r²SCAN run on zinc-blende ZnO finished: V/N = 12 Å3/atom [measured: ZnO (P63mc): volume = 11.90 Å³/atom (293 K, diffraction)]
GGA-PBEsol run on TaTi₂Co₆ intermetallic (C222) finished: electronic density of states near the Fermi level (within about 0.2 eV) = 1.156 states/eV per atom, spin polarisation near the Fermi level = -70.62 %, maximum local spin moment = 0.703 Bohr magnetons
DFT-LDA run on WSTe (Pm) finished: calculated E_gap = 0.0 eV
GGA-PBEsol run on CaGe₆N₈ (Imm2) (remark: doubtful) finished: electron effective mass m* = 0.75 m0
HSE run on MgS (magnesium sulphide) (P6₃mc) finished: calculated minimum direct band gap = 4.566 eV
optB86b-vdW run on cubic perovskite lanthanum aluminum oxide finished: V/N = 11 Å3/atom [measured: volume = 11.08 Å³/atom (diffraction)]
GGA-PBEsol run on SnGeSi4O12 (C2), at 8 GPa finished: V/N = 11 Å3/atom
PBE+D3(BJ) run on ZrS₃ (zirconium trisulfide) (P2₁/m), constrained to the TiS₃ lattice finished: modulus of rigidity (Hill average) = 41.67 GPa, VRH-averaged elastic modulus E = 108.3 GPa, Voigt-Reuss-Hill Poisson ratio ν_VRH = 0.299
GGA-PBEsol run on Mg₂GeSiP₄ (I4̄), at 10 GPa (remark: doubtful: the gap is so narrow that the bands may be inverted) finished: electron effective mass m* = 0.35 m0
GGA-PBEsol run on Ni₃Fe intermetallic (R3̄m), biaxially strained by +1% in the (0001) plane finished: a-axis length = 2.485 Å, cell parameter along the c axis = 24.05 Å, ρ = 8.980 g/cm³, mean nearest-neighbour (NN) spacing = 2.464 Å, shortest Fe–neighbor distance in the first coordination shell = 2.463 Å, maximum first-shell bond length around iron = 2.485 Å
GGA-PBEsol run on PbSnSSe (R3m) finished: V/N = 26 Å3/atom
GGA-PBE run on half-Heusler MgAuSn (F-43m), at 1.5 GPa (remark: without LO-TO splitting) finished: top zone-centre optical mode = 204 cm⁻¹